Computed values

## BePdF₆ in R3̄
WC results
hole mass (harmonic mean over directions): 3.069 m_e

## Ce₃Ga in Pm3̄m, pressurized to 1 GPa
MACE-MPA-0 (machine-learned potential) results
volume: 24.8 Å³/atom

## isoferroplatinum (FePt₃)
CHGNet 0.3.0 (machine-learned potential) results
remark: not the ground state
lowest optical phonon at the zone centre (negative if imaginary): 75.12 cm⁻¹

## RuCo₃Si₄ in R3, under biaxial strain of +2% in the (0001) plane
DFT (PBEsol) results
lattice constant a: 6.445 Å
lattice constant c: 7.671 Å
density: 7.045 g/cm³
mean distance to the nearest neighbour: 2.307 Å
shortest distance from Ru to its first shell of neighbours: 2.344 Å
longest distance from Ru to its first shell of neighbours: 2.811 Å

## AuCu3-type YIn3 in Pm-3m
DFT (PBE) results
elastic constant C44: 26.74 GPa
Poisson's ratio (Hill average): 0.298
longitudinal speed of sound in a polycrystal: 3.509 km/s
transverse speed of sound in a polycrystal: 1.884 km/s
elastic Debye temperature: 213.7 K

## CdZnS2 in P-4m2, -1% uniaxial strain along [110]
GLLB-SC results
electron effective mass: 0.19 m_e

## Hf₂Ru₃N₅ in I4/mmm
SCAN results
density of states within about 0.2 eV of the Fermi level: 0.874 states/eV per atom
largest spin moment on one atom: 0.002 μB

## CuZrWO₆ in P4₂nm, under biaxial strain of +2% in the (110) plane
DFT (PBEsol) results
lattice constant a: 4.773 Å
lattice constant c: 9.290 Å
density: 6.823 g/cm³
mean distance to the nearest neighbour: 1.951 Å
shortest distance from O to its first shell of neighbours: 1.900 Å
longest distance from O to its first shell of neighbours: 2.222 Å

## InCu₃O₂ in R3̄m, pressurized to 7.5 GPa
DFT (PBEsol) results
lattice constant a: 5.476 Å
lattice constant c: 9.642 Å
density: 6.713 g/cm³
mean distance to the nearest neighbour: 1.904 Å

## sphalerite (ZnS), under biaxial strain of -2% in the (111) plane
Stillinger-Weber (force field) results
energy relative to the unstrained cell: 6.522 meV/atom
mean in-plane stress, positive in tension: -3.068 GPa

## rock-salt TaC in Fm-3m, -2% biaxial strain in the (001) plane
DFT (PBE) results
remark: without LO-TO splitting
highest zone-center phonon: 606 cm-1

## SiGe in Cm, +1.5% shear strain between [001] and [010]
Tersoff (force field) results
energy relative to the unstrained cell: 0.623 meV/atom
shear stress: 0.624 GPa

## W₃ReS₄Se₄ in P3m1, under biaxial strain of +2% in the (0001) plane
PBE+rVV10L results
density of states within about 0.4 eV of the Fermi level: 0.257 states/eV per atom

## fluorite-type SnO2 in Fm-3m
MACE-MPA-0 (machine-learned potential) results
volume: 11.0 Å³/atom
observed: SnO2 (P42/mnm): volume 11.91 Å³/atom (diffraction)

## ordered Mg₀.₅Zn₀.₅O in R3̄m, under biaxial strain of -4.5% in the (0001) plane
DFT (PBEsol) results
remark: without LO-TO splitting
highest zone-center phonon: 579 cm-1

## Cu₃SbSe₄ in R3m, pressurized to 1.5 GPa
DFT (PBE) results
density of states within about 0.2 eV of the Fermi level: 0.574 states/eV per atom